Computed values

In6SSe3Te2 in No. 8 by SevenNet-l3i5+D3(BJ) (machine-learned potential) -> shear modulus (Hill average) 11.26 GPa, Young's modulus (Hill average) 29.17 GPa, highest zone-centre vibration of the computed cell 226.9 cm⁻¹, energy of mixing from In6Se5S and In6Te5S in the Cm structure 6.372 meV/atom, Poisson's ratio (Hill average) 0.296
PdNi3 in P21/m by SevenNet-l3i5 (machine-learned potential) -> shear modulus (Hill average) 61.87 GPa, Young's modulus (Hill average) 166.8 GPa
cubic BaO3Zr by DFT-LDA -> shear modulus (Hill average) 105.6 GPa, Young's modulus (Hill average) 263.7 GPa, elastic constant C11 347.4 GPa, elastic constant C12 89.14 GPa, elastic constant C44 92.24 GPa, Poisson's ratio (Hill average) 0.249 [measured: shear modulus = 103 GPa (cubic perovskite), Young's modulus = 240.5 GPa (polycrystal, 96% dense, 298 K), Poisson's ratio = 0.31]
Ta3NbAsP3 in Cm by PET-OMat-S (machine-learned potential) -> shear modulus (Hill average) 107.0 GPa, Young's modulus (Hill average) 271.4 GPa, highest zone-centre vibration of the computed cell 395.0 cm⁻¹, energy of mixing from Nb4AsP3 and Ta4AsP3 in the Cm structure 1.425 meV/atom, Poisson's ratio (Hill average) 0.269, longitudinal speed of sound in a polycrystal 5.762 km/s
HfSi4Ti in No. 13 by PET-OMAD-S (machine-learned potential) -> shear modulus (Hill average) 93.50 GPa, Young's modulus (Hill average) 227.9 GPa
CuNi3 in Pm-3m by MEAM (force field) -> shear modulus (Hill average) 81.92 GPa, Young's modulus (Hill average) 212.8 GPa, energy of mixing from Ni and Cu in the Fm-3m structure 30.00 meV/atom, Poisson's ratio (Hill average) 0.299, longitudinal speed of sound in a polycrystal 5.655 km/s, transverse speed of sound in a polycrystal 3.028 km/s
Mg3H2Cl4 in I4/mmm by MACE-MPA-0 (machine-learned potential) -> shear modulus (Hill average) 14.93 GPa, Young's modulus (Hill average) 37.27 GPa, elastic constant C11 47.81 GPa, elastic constant C12 19.87 GPa, elastic constant C13 2.90 GPa, elastic constant C33 75.76 GPa
AlMn2Sb in No. 4 by SevenNet-0 (machine-learned potential) -> shear modulus (Hill average) 45.73 GPa, Young's modulus (Hill average) 114.7 GPa
Cu3S3SeTa in No. 160 by PET-OMat-S (machine-learned potential) -> shear modulus (Hill average) 23.52 GPa, Young's modulus (Hill average) 58.34 GPa, highest zone-centre vibration of the computed cell 404.6 cm⁻¹, energy of mixing from Cu3TaS4 and Cu3TaSe4 in the P-43m structure -2.341 meV/atom, Poisson's ratio (Hill average) 0.240, longitudinal speed of sound in a polycrystal 3.619 km/s
Mg2In3AlO8 in R-3m by MACE-MPA-0 (machine-learned potential) -> shear modulus (Hill average) 64.16 GPa, Young's modulus (Hill average) 166.9 GPa, elastic constant C11 230.6 GPa, elastic constant C12 100.2 GPa, elastic constant C13 83.83 GPa, elastic constant C33 261.9 GPa
B4N3P in No. 215 by MACE-MPA-0+D3(BJ) (machine-learned potential) -> shear modulus (Hill average) 103.8 GPa, Young's modulus (Hill average) 269.1 GPa, highest zone-centre vibration of the computed cell 847.7 cm⁻¹, energy of mixing from BN and BP in the F-43m structure 544.3 meV/atom
Pt2In3Al in Cmmm by PET-OMat-S (machine-learned potential) -> shear modulus (Hill average) 26.71 GPa, Young's modulus (Hill average) 73.00 GPa, Poisson's ratio (Hill average) 0.367, longitudinal speed of sound in a polycrystal 3.584 km/s, transverse speed of sound in a polycrystal 1.645 km/s, elastic Debye temperature 198.9 K
C6Si5Sn in No. 8 by GFN1-xTB (tight binding) -> shear modulus (Hill average) 120.1 GPa, Young's modulus (Hill average) 298.9 GPa, Poisson's ratio (Hill average) 0.244, Vickers hardness (empirical estimate) 18.14 GPa
Y2TaNbO8 in P2 by GGA-PBEsol -> shear modulus (Hill average) 72.54 GPa, Young's modulus (Hill average) 189.0 GPa, Poisson's ratio (Hill average) 0.303
Br2ClH2KO in No. 7 by MACE-MPA-0 (machine-learned potential) -> shear modulus (Hill average) 2.25 GPa, Young's modulus (Hill average) 5.94 GPa, highest zone-centre vibration of the computed cell 3670 cm⁻¹, Poisson's ratio (Hill average) 0.324, longitudinal speed of sound in a polycrystal 1.961 km/s, transverse speed of sound in a polycrystal 1.002 km/s
AlMo3 in No. 71 by PET-MAD-S 1.6 (machine-learned potential) -> shear modulus (Hill average) 103.9 GPa, Young's modulus (Hill average) 265.4 GPa, Poisson's ratio (Hill average) 0.277, longitudinal speed of sound in a polycrystal 6.312 km/s, transverse speed of sound in a polycrystal 3.507 km/s, elastic Debye temperature 466.7 K